Simulation summary

With DFT (PBEsol), we obtain for the (110) surface of Ta2N (I41/amd) (4.6 Å film) a work function of 3.89 eV. With HSE06 hybrid DFT, we obtain for the (11-20) surface of PbMgSeTe (R3m, rhombohedral) (4.3 Å thin film) an EA of 3.12 eV. With SevenNet-0 (machine-learned potential), we obtain for BeFeCoSi (F-43m, cubic) a K0 of 208 GPa. Calculations on the (110) surface of Ti₃Pd₅ (P4/mmm, tetragonal) (9.3 Å thin film) with r2SCAN meta-GGA yield a density of electronic states g(E) within roughly 0.2 eV on either side of the Fermi level of 0.791 states/eV per atom. With GFN1-xTB (tight binding), we obtain for Ga4AlP2As3 (Cm) a shear sound speed (polycrystalline) of 2.755 km/s and a Debye temperature (elastic) of 321.3 K. With r2SCAN meta-GGA, we obtain for the (100) surface of costibite CoSbS (5.4 Å thin film) a density of electronic states g(E) within roughly 0.2 eV on either side of the Fermi level of 0.361 states/eV per atom, a spin polarisation in the vicinity of the Fermi level of 14.70 % and a highest spin moment of any atom of 1.064 Bohr magnetons. Calculations on neutral Si on the Ru site (Si(Ru)) (site 1 of 4) in RuNiSi (Pm, monoclinic) (24-atom supercell, referenced to the pure elements) with DFT (PBEsol) yield an E_f of 0.22 eV. With HSE06@PBE, we obtain for the (11-20) surface of SnSi₃ (R3m, rhombohedral) (slab thickness 4.0 Å, H-passivated) a calculated bandgap of 2.72 eV. Calculations on the (11-20) surface of GaAl₃O₆ (R-3, rhombohedral) (9.8 Å thin film) with DFT (PBEsol) yield a surface energy σ of 1.62 J/m2. With DFT-LDA, we obtain for the (110) surface of β1-NiZn (P4/mmm) (7.5 Å film) a work function of 4.51 eV. Calculations on the (100) surface of MoGeSi (I4mm) (11.5 Å film) with r2SCAN meta-GGA yield a surface energy σ of 2.44 J/m2. Calculations on the (010) surface of Na₂ZnHfO₄ (C2/m, monoclinic) (7.8 Å thin film) with DFT-LDA yield an EA of 2.91 eV. Calculations on the (001) surface of InCl (Cmcm, orthorhombic) (15.8 Å thin film) with HSE06@PBE yield an EA of 3.16 eV. Calculations on cubic AlP with HSE03 yield a calculated largest energy gap near the Fermi level of 2.107 eV and a calculated E_LUMO − E_HOMO of 2.107 eV. When it is measured, the band gap is 2.45 eV (zincblende, 298 K, indirect). Calculations on the (100) surface of LaAgCoGe₂ (I-4m2, tetragonal) (6.3 Å thin film) with DFT (PBEsol) yield a density of electronic states g(E) within roughly 0.2 eV on either side of the Fermi level of 0.781 states/eV per atom, a spin polarisation in the vicinity of the Fermi level of -2.75 % and a highest spin moment of any atom of 0.307 Bohr magnetons. With r2SCAN meta-GGA, we obtain for a film with its surfaces parallel to the (100) planes of IrRh₅ (parent-cubic {111} orientation, thickness of about 13 Å, with replacement of the outermost rhodium by copper) a calculated bandgap of 0.00 eV. Calculations on a neutral H interstitial in Ti2CN (R-3m) (28-atom cell) with DFT (PBEsol) yield a density of electronic states g(E) within roughly 0.4 eV on either side of the Fermi level of 0.309 states/eV per atom. Calculations on the (0001) surface of Pt₂Ga₃ (P-3m1, trigonal) (20.9 Å thin film) with DFT (PBE) yield a work function of 4.26 eV. With r2SCAN meta-GGA, we obtain for dolomite-type BaB2TiO6 (R-3) an a of 5.044 Å and a lattice constant c of 16.40 Å. Experiment gives BaB2TiO6 (R-3) a = 5.026, c = 16.397 Å (single crystal, single-crystal X-ray diffraction). Calculations on the (11-20) surface of In₂PSb (R-3m, rhombohedral) (8.0 Å thin film) with DFT (PBE) yield a surface energy σ of 0.44 J/m2. Calculations on Sn2SiGeO8 (Immm) with r2SCAN meta-GGA yield a hole conductivity effective mass (directional harmonic mean) of 1.367 m_0. Calculations on Ag₂CuSn (Pmm2, orthorhombic) with r2SCAN+rVV10+SOC (remark: doubtful: it includes the strain energy of another functional's geometry) yield a heat of formation of 0.07 eV/atom. With r2SCAN+rVV10, we obtain for O-site N (N(O)) (next to 4 Zn) in MgZn₃O₄ (P-4m2, tetragonal) (sublattice concentration 1/16) (remark: doubtful) a total magnetic moment per cell of 0.333 Bohr magnetons and a highest spin moment of any atom of 0.142 Bohr magnetons. With DFT (PBE), we obtain for YSc₅N₆ (C2/m, monoclinic) a heat of formation of -1.83 eV/atom. With r2SCAN meta-GGA, we obtain for the (010) surface of HfO2 (Pca21) (10.0 Å film) an EA of 3.29 eV. As measured, HfO2 (phase not stated) has an electron affinity of 2.7 eV. Calculations on the (10-10) surface of wurtzite SiC (slab thickness 13.4 Å, H-passivated) with r2SCAN meta-GGA (remark: doubtful: it includes the strain energy of another functional's geometry) yield an excess energy per unit surface area vs. the bulk and free H₂ molecules of 0.000 J/m2. With r2SCAN meta-GGA, we obtain for the (010) surface of Cu₂GeSe₃ (Cc, monoclinic) (6.0 Å thin film) a surface energy σ of 0.37 J/m2. With DFT-LDA, we obtain for a neutral interstitial H atom (Hᵢ) in PbSnSSe (R3m, rhombohedral) (28-atom supercell, referenced to the pure elements) (remark: doubtful: it includes the strain energy of another functional's geometry) an E_f of 0.53 eV. Calculations on C15 ZrV₂ with PET-OMat-S (machine-learned potential) yield a heat of formation of 0.04 eV/atom. Calculations on the (110) surface of RbCl (Pm-3m) (16.5 Å film) with PBE+D3(BJ) yield an IP of 5.47 eV. With r2SCAN meta-GGA, we obtain for Al-site Hg (Hg(Al)) in calcite-type AlBO₃ (sublattice concentration 1/8) (remark: doubtful: it includes the strain energy of another functional's geometry) a substitution energy of 10.12 eV. With DFT (PBEsol), we obtain for neutral Y on the Pt site (Y(Pt)) in YPtGa₃ (I-4m2, tetragonal) (25 atoms/cell) a density of electronic states g(E) within roughly 0.4 eV on either side of the Fermi level of 0.380 states/eV per atom.